Calculated properties

According to SCAN, PdNiAl₄ (space group P4/mmm, No. 123) has an electronic density of states near the Fermi level (within about 0.2 eV) of 0.439 states/eV per atom.

At the r2SCAN+rVV10 level, 2H-WSe₂ shows a lowest optical-branch frequency at the BZ center (negative for an imaginary mode) of 21.73 cm^-1.

According to PBE+U, KFeRuF₆ (space group Imma, No. 74) has an a of 7.311 angstrom, a lattice constant b of 7.505 angstrom and a unit-cell parameter c of 10.70 angstrom.

At the hybrid DFT (HSE06) level, LaSc₂BiO₆ (space group R32, No. 155) shows a calculated minimum vertical band gap of 2.938 eV.

According to r2SCAN+rVV10, Nb2CN (space group I4/mmm) (remark: doubtful: it includes the strain energy of another functional's geometry) has an energy relative to the P4/nmm ordering of -15.07 meV per atom.

At the DFT (PBEsol) level, Hf4CrN5 (space group I4/m) (-2% biaxial strain in the (001) plane) shows a (001) out-of-plane strain of 0.705 %.

According to DFT (PBE), ordered In₀.₅Al₀.₅N (space group P3m1, No. 156) (biaxially strained by +1.5% in the (0001) plane) has a harmonic average of the effective mass of holes over crystal directions of 0.389 m0, a strain energy Es of 5.468 meV per atom and a mean biaxial stress (tension positive) of 4.294 GPa.

At the DFT (PBEsol) level, tetragonal BaTiO₃ (space group P4mm, No. 99) (remark: without LO-TO splitting) shows a highest phonon wavenumber at q = 0 (without LO–TO splitting) of 514 cm^-1. In the lab, BaTiO3 (P4mm) shows a highest zone-centre phonon of 515 cm⁻¹ (single crystal, Raman).

At the DFT (PBE) level, InTaO₄ (space group Cmmm, No. 65) ((100) plane strained biaxially by +2%, remaining dimensions unchanged) (remark: without LO-TO splitting) shows a highest phonon wavenumber at q = 0 (without LO–TO splitting) of 741 cm^-1. Experimentally, unstrained InTaO4 (P2/c) has a highest zone-centre phonon of 829 cm⁻¹ (powder, Raman scattering).

At the hybrid DFT (HSE06) level, C (space group Fd3̄m, No. 227) (biaxially strained by +0.75% in the (111) plane) shows a calculated band gap Eg of 5.31 eV. In experiments on unstrained C (diamond, Fd-3m), the band gap is 5.5 eV (bulk).

According to DFT (PBE), Heusler Co₂MnGa (space group Fm3̄m, No. 225) has a cell volume per atom of 11.8 Å³/atom.

At the DFT (r2SCAN) level, GeSiCSn (space group P3m1, No. 156) (remark: doubtful: it includes the strain energy of another functional's geometry) shows an E_f of 0.30 eV atom⁻¹.